Computed values

RuIrGeTi [P4mm, tetragonal] by MACE-MPA-0 (machine-learned potential) => formation energy from the elements -0.54 eV per atom
LaPb3Te4 [Pm-3m] by rev-vdW-DF2 => formation energy from the elements -0.68 eV per atom
A15 trimolybdenum silicide [Pm-3n, cubic] by DFT-PBEsol => formation energy from the elements -0.37 eV per atom [measured: formation enthalpy -125.2 kJ/mol (single crystal, 298 K)]
W2TaN3 [P-62m, hexagonal] by MACE-MPA-0 (machine-learned potential) => formation energy from the elements -0.51 eV per atom
CdTl2Cl4 [I4/mmm, tetragonal] by DFT-r2SCAN => formation energy from the elements -1.24 eV per atom
ZnMgSe2 [R3m, rhombohedral] by DFT (LDA) => formation energy from the elements -0.90 eV per atom
B1 cadmium selenide by revTPSS => formation energy from the elements -0.49 eV per atom [measured: CdSe (α, P63mc): formation enthalpy -136.6 kJ/mol (298.15 K, emf)]
CuKP [P63/mmc, hexagonal] by DFT-PBEsol => formation energy from the elements -0.23 eV per atom
sodium hydrogen difluoride (NaHF2) [R-3m, rhombohedral] by DFT-r2SCAN => formation energy from the elements -2.41 eV per atom [measured: formation enthalpy -216.6 kcal/mol (298 K)]
AgAl3 [P63/mmc] by PET-OMat-S (machine-learned potential) => formation energy from the elements 0.17 eV per atom
WHfC [P3m1, trigonal] by SevenNet-0 (machine-learned potential) => formation energy from the elements -0.45 eV per atom
Ta2CSi [Pmm2, orthorhombic] by DFT-r2SCAN => formation energy from the elements -0.20 eV per atom
iridium diselenide (IrSe2) [P42/mnm, tetragonal] by MS2 (remark: doubtful: it includes the strain energy of another functional's geometry) => formation energy from the elements 0.01 eV per atom
cadmium germanium nitride (CdGeN2) [R-3m, rhombohedral] by PET-MAD-S 1.6 (machine-learned potential) => formation energy from the elements 0.26 eV per atom
zirconium dialuminide (ZrAl2) [P6/mmm, hexagonal] by DFT-r2SCAN => formation energy from the elements -0.49 eV per atom [measured: ZrAl2 (P63/mmc): formation enthalpy -147 kJ/mol (298.15 K, value recommended from a review of earlier thermodynamic measurements)]
ditantalum silicide (Ta2Si) [P-3m1, trigonal] by PET-OMat-S (machine-learned potential) => formation energy from the elements 0.01 eV per atom [measured: Ta2Si (tetragonal, I4/mcm): formation enthalpy -126.4 kJ/mol]